First-principles data

Compound & Space group & Case & Theory & Remark & Result & expt. \\
\hline
ReZrSe3Te & P3m1 & 6 GPa & r2SCAN+D3(BJ) & - & lattice constant a 3.486 Å; lattice constant c 12.32 Å; density 8.220 g/cm³; mean distance to the nearest neighbour 2.604 Å; mean distance from the Zr site to its 6 nearest neighbours 2.732 Å & - \\
FeLi2O3 & Cmc21 & (100) biaxial strain, ε = +1% & PBEsol0 & - & largest spin moment on one atom 3.311 μB & - \\
HfSi5N8 & I-4 & - & DFT-PBEsol & - & mean electron mass 0.82 electron masses & - \\
L10 PdCo & - & biaxially strained by +2% in the (001) plane, cell otherwise fixed & vdW-DF & - & density of states within about 0.2 eV of the Fermi level 1.374 states/eV per atom; mean Fermi velocity 2.967 10⁵ m/s; spin polarisation near the Fermi level -81.56 %; largest spin moment on one atom 1.892 μB & unstrained PdCo (alloy, Fm-3m): ordered moment = 2 μB (for Co, neutron diffuse scattering) \\
HgGa & P213 & - & DFT-PBE & - & density of states within about 0.2 eV of the Fermi level 0.448 states/eV per atom & - \\
YScAlN3 & C2/m & - & MS2 & - & volume 11.7 Å³ per atom & - \\
HfZrBa2O6 & P4/mmm & Pmmm prior to relaxation & DFT-PBE & - & energy of formation -3.34 eV per atom & - \\
CdNa6Br8 & Fm-3m & using the Na6CdCl8 cell parameters & DFT (LDA) & doubtful & hole mass (harmonic mean over directions) 1.288 m_e & - \\